Simulation summary

GGA-PBEsol gives La8Ge5Bi in I-4 an energy of formation of -0.84 eV per atom. r²SCAN predicts that Zr3WN6 in Cmc21 has an energy of formation of -1.42 eV per atom. HSE06+D3 predicts that GeSbSe3 in P-31m has an energy of formation of -0.26 eV per atom. r2SCAN+U predicts that Ba3Fe2O6 in R-3c has an energy of formation of -2.44 eV per atom. HSE predicts that Ruddlesden–Popper LiLaTiO4 has an energy of formation of -3.18 eV per atom. r²SCAN predicts that Ru3Ir in P63/mmc has an energy of formation of -0.06 eV per atom. r²SCAN predicts that GdHg2 in P6/mmm has an energy of formation of -0.50 eV per atom. HSE predicts that Zn2Mn2Nb2O9 in P-3c1 has an energy of formation of -2.24 eV per atom. r²SCAN gives HfTa4Mo5 in R-3m an energy of formation of -0.14 eV per atom. HSE gives Cu2GeSe2S in Cc an energy of formation of -0.39 eV per atom. r²SCAN gives Ca2RhSi2 in C2/m an energy of formation of -0.76 eV per atom. r²SCAN gives Y2ScS3 in P-3m1 an energy of formation of -2.20 eV per atom. r2SCAN+rVV10 gives Sr2CaO3 in P-3m1 an energy of formation of -3.10 eV per atom. r²SCAN gives Fe13Ge2 in C2/m an energy of formation of -0.06 eV per atom. vdW-DF-cx predicts that Ca2Ga2Se2S3 in P-3m1 has an energy of formation of -1.33 eV per atom. r²SCAN gives Zr4BN in R-3m an energy of formation of -0.81 eV per atom. r²SCAN gives SrCeO3 in Pnma (no spin) an energy of formation of -3.43 eV per atom. Experiment gives SrCeO3 (Pnma) a formation enthalpy of -1687 kJ/mol (298.15 K, solution calorimetry in HCl + KI). rev-vdW-DF2 predicts that Lu2Se2S in R-3m has an energy of formation of -1.83 eV per atom. r²SCAN predicts that GaCrTeO6 in P42nm has an energy of formation of -1.78 eV per atom. r2SCAN+rVV10 gives Au3InSb2 in Cmcm an energy of formation of -0.08 eV per atom. HSE predicts that InVO4 in P-1 has an energy of formation of -2.11 eV per atom. r²SCAN gives ZrVSi in P4/nmm an energy of formation of -0.81 eV per atom. r²SCAN predicts that Pt2SeS in P-4m2 has an energy of formation of -0.45 eV per atom. r²SCAN gives half-Heusler ErAuPb an energy of formation of -0.81 eV per atom. r²SCAN predicts that high-temperature clinoenstatite (MgSiO3) in C2/c has an energy of formation of -3.07 eV per atom. Measurements on MgSiO3 (orthoenstatite, Pbca) find a formation enthalpy of -1546 kJ/mol (298 K). r²SCAN predicts that Sc4HfSiN4 in R-3m has an energy of formation of -1.82 eV per atom. HSEsol gives CaMg8Be7Te16 in I-4 an energy of formation of -0.77 eV per atom. r²SCAN gives C15 SrPd2 an energy of formation of -0.66 eV per atom. r²SCAN gives LaNiSi2 in Cmcm an energy of formation of -0.83 eV per atom. r2SCAN+rVV10 gives Er2CoGe6 in Amm2 an energy of formation of -0.49 eV per atom. r2SCAN+rVV10 gives Hg8Cd15WSe16S8 in P1 an energy of formation of -0.47 eV per atom. r²SCAN gives Ba3Rh2Zn7 in I4/mmm an energy of formation of -0.31 eV per atom.